Calculated properties

## As₂TeO₆ (Cmce, orthorhombic)
revM11 results
calculated lowest direct bandgap: 7.089 eV
optical transition energy (median): 14.13 eV

## Ti₃Ca₄O₁₀ (I4/mmm, tetragonal)
LDA+U results
calculated lowest direct bandgap: 2.623 eV

## SbScO₃ (R3m, rhombohedral)
DFT (PBEsol) results
calculated lowest direct bandgap: 3.456 eV

## ordered In₀.₅Al₀.₅As₀.₅Sb₀.₅ (Pmc2₁, orthorhombic), cell parameters taken from InAlPSb
r2SCAN meta-GGA results
calculated lowest direct bandgap: 0.927 eV

## ordered Cd₀.₂₅Hg₀.₇₅S (R3m, rhombohedral), -2.4% [112̄0] uniaxial strain
GAM results
remark: doubtful: the gap is so narrow that the bands may be crossed or inverted
calculated lowest direct bandgap: 0.041 eV

## ordered KAlI₀.₅Br₂.₅ (P1, triclinic), cell parameters taken from K₂In₂IBr₅
M05-2X results
calculated lowest direct bandgap: 4.775 eV

## wurtzite zinc monosulfide (P6₃mc, hexagonal), initial structure: wurtzite
evGW@r²SCAN results
calculated lowest direct bandgap: 4.021 eV
observed: band gap 3.91 eV (2H, 2 K, gap at Gamma)

## CaAs₄ (P2₁/c, monoclinic)
DFT-LDA results
calculated lowest direct bandgap: 0.747 eV

## Zn₃Hg₂MgTe₆ (Pmm2, orthorhombic), under 2 GPa pressure
GW (G0W0 from HSE06) results
calculated lowest direct bandgap: 1.813 eV

## ordered Ge₀.₅Sn₀.₂₅Si₀.₂₅O₂ (Pmmm, orthorhombic), -2% [001] uniaxial strain
HSE06 hybrid DFT results
calculated lowest direct bandgap: 3.735 eV

## Bi₂SiN₂O₂ (P3̄m1, trigonal), cell parameters taken from Bi₂CN₂O₂
SCAN results
calculated lowest direct bandgap: 1.032 eV

## α-tungstia (P4/nmm, tetragonal), [001], [100] shear strain component = +1.5%
optB86b-vdW results
calculated lowest direct bandgap: 0.589 eV
observed: unstrained WO3 (P21/c): smallest direct gap 3.5 eV (direct optical gap, photoelectrochemical)

## AlY₃Te₆ (R3̄, rhombohedral), under 2 GPa pressure
DFT-LDA results
calculated lowest direct bandgap: 1.011 eV

## ordered Sn₂PbS₁.₅Te₁.₅ (P3m1, trigonal)
HSE06 hybrid DFT results
calculated lowest direct bandgap: 0.363 eV

## AlYCO (P6₃mc, hexagonal)
DFT (PBEsol) results
calculated lowest direct bandgap: 2.107 eV

## C₄H₇I₂NS₂ (Cc, monoclinic), +2.4% [010] uniaxial strain
DFT-LDA results
calculated lowest direct bandgap: 2.184 eV

## open-framework elemental silicon (Si24) (Cmcm, orthorhombic), [010], [100] shear strain component = +3.38%
HSE06 hybrid DFT results
calculated lowest direct bandgap: 1.097 eV
energy relative to the unstrained structure: 4.179 meV atom⁻¹
stress in shear: 1.833 GPa
observed: unstrained Si (Cmcm): smallest direct gap 1.39 eV (powder, optical absorption edge)

## PtTiS₄ (P2/m, monoclinic), under 1.5 GPa pressure
r²SCAN+D3(BJ) results
calculated lowest direct bandgap: 0.661 eV

## PdCs₂F₃Br (Amm2, orthorhombic), biaxial ε∥ = -1.5%, (001) plane
HSE06 hybrid DFT results
calculated lowest direct bandgap: 3.429 eV
energy relative to the unstrained structure: 1.551 meV atom⁻¹
mean in-plane stress σ∥ (positive = tensile): -0.534 GPa

## CuMgRbTe₂ (I4̄m2, tetragonal), uniaxial [110] strain of +3%, laterally clamped
SCAN results
calculated lowest direct bandgap: 1.866 eV

## C₂H₄O₂SSe (Pc, monoclinic), under 6 GPa pressure
TM results
calculated lowest direct bandgap: 3.155 eV

## Sr₄CdO₅ (C2/m, monoclinic)
r2SCAN meta-GGA results
calculated lowest direct bandgap: 3.069 eV

## Be₂Cd₃STe₄ (Cm, monoclinic), [010], [100] shear strain component = +1.5%
DFT (PBEsol) results
calculated lowest direct bandgap: 1.155 eV

## titanite-type CaGe2O5 (C2/c), -2.4% biaxial strain in the (100) plane
DFT (PBEsol) results
calculated lowest direct bandgap: 3.169 eV